DFT results

| formula | symmetry | system | method | remark | result | measured |
|---|---|---|---|---|---|---|
| Ca2Sb2O5 | P21/m | - | r2SCAN+rVV10 | no self-trapped carrier was found | EST(h⁺) 0.00 eV | - |
| niobium-germanium (Nb3Ge) | P4_2/n | - | r²SCAN | - | average energy of a set of vacancies 2.56 eV | - |
| fcc cobalt | - | - | r2SCAN+rVV10 | - | maximum magnetic moment on an individual atom 1.95 μ_B; magnetization 2.00 T; magnitude of the spin polarisation P at the Fermi energy 59 %; energetic preference for ferromagnetism over the lowest-lying alternative ordering 271 meV per magnetic atom | saturation magnetisation 1.759 T (γ); Co (cubic close-packed (fcc), nanocrystalline, Fm-3m): ordered moment 1.8 μB (film, 21.6 nm, for Co, 300 K, SQUID magnetometry) |
| Pb4ZrTi3O12 | I4mm | - | r²SCAN | - | G-modulus 43 GPa; E 110 GPa | - |
| intermetallic MgHfIr2(210) surface | Fm-3m | - | r²SCAN | - | work function Φ 3.90 eV | - |
| calcium nickel germanide (Ca2Ni3Ge2) | Pmma | (101) surface, non-spin-polarized | r²SCAN | - | surface energy per unit area 1.26 J/m2 | - |
| titanium trialuminide (TiAl3) | I4/mmm | - | r²SCAN | - | ΔEf -0.44 eV/atom | TiAl3 (DO22, I4/mmm): formation enthalpy -146.4 kJ/mol (298 K) |
| intermetallic MnCo3Ga4 | P4/mmm | - | r²SCAN | - | bulk modulus B0 155 GPa | - |
| calcium gadolinium oxide (CaGd4O7) | P-1 | - | r²SCAN | - | ρ 7.23 g/cc; decomposition energy ΔEd (compound minus competing phases) 38 meV atom⁻¹; crystal binding energy relative to isolated atoms 6.77 eV/atom | - |
| magnesium cadmium selenide (Mg2CdSe3) | Cc | substitutional vanadium on the cadmium site | the study of a defect in HSE06 (with r2SCAN+rVV10's lattice and size correction) | - | depth of the defect donor level from the conduction band edge (HSE06 hybrid functional) 1.27 eV; deepest defect level from the nearest band edge (HSE06) 1.27 eV | - |
| strontium digermanide (SrGe2) | P-3m1 | (01-11) surface | r2SCAN+rVV10 | - | surface energy per unit area 0.73 J/m2 | - |
| intermetallic Ca3TlBi2 | P4/mmm | - | r2SCAN+rVV10 | - | magnetization M 0.00 Bohr magnetons per atom | - |
| MgLu2S4 thiospinel(311) surface | - | - | r2SCAN+rVV10 | - | surface energy per unit area 0.99 J/m2 | - |
| bismuth rhodium iridium sulfide (Bi4Rh3IrS4) | R3 | neutral V_S | r²SCAN | - | vacancy-induced Δμ_tot 0.00 μ_B | - |
| G-phase Co16Hf6Ge7(110) surface | - | - | r2SCAN+rVV10 | - | surface energy per unit area 2.43 J/m2 | - |
| HfV3O9 | Cc | - | r2SCAN+U | the magnetic order is undecided | magnetization M 0.08 Bohr magnetons per atom | - |
| Ga8SbAs7 | F-43m | S_i | the study of a defect (r2SCAN, against HSE06's band edges) | - | defect formation energy E_f (EF at midgap, most favorable chemical potentials) 2.80 eV; interstitial formation energy at mid-gap (elemental reference) 1.72 eV | - |
| La2Mo2O9 | P1 | - | r²SCAN | - | magnetization M 0.00 Bohr magnetons per atom | - |
| Ca5Si2N6 | C2/m | O on N's site | the study of a defect (r2SCAN+rVV10, against HSE06's band edges, with one trapped carrier's self-interaction removed) | - | defect formation energy E_f (EF at midgap, most favorable chemical potentials) 0.62 eV | - |
| Mn2TeO6 | P4_2/mnm | - | r²SCAN | - | maximum magnetic moment on an individual atom 3.32 μ_B; magnetization 0.00 T; energetic preference for ferromagnetism over the lowest-lying alternative ordering -39 meV per magnetic atom | - |
| MgZnSe2 | Pmn21 | Cu on Zn's site | the study of a defect in HSE06 (with r2SCAN+rVV10's lattice and size correction) | - | acceptor transition level of the defect above the valence band maximum (HSE06) 1.02 eV; deepest defect level from the nearest band edge (HSE06) 1.02 eV | - |
| barium iron uranium oxide (Ba2FeUO6) | Fm-3m | - | r2SCAN+U | - | ρ 7.50 g/cc; decomposition energy ΔEd (compound minus competing phases) -39 meV atom⁻¹ | - |
| InCuSeS(110) surface | Cc | - | r²SCAN | - | ionization potential (semilocal DFT) 5.17 eV; electron affinity (semilocal DFT) 4.89 eV | - |
| sodium nickel oxide (Na2Ni3O5) | P-1 | (001) surface | r2SCAN+U+rVV10 | may be polar | surface energy per unit area 0.95 J/m2 | - |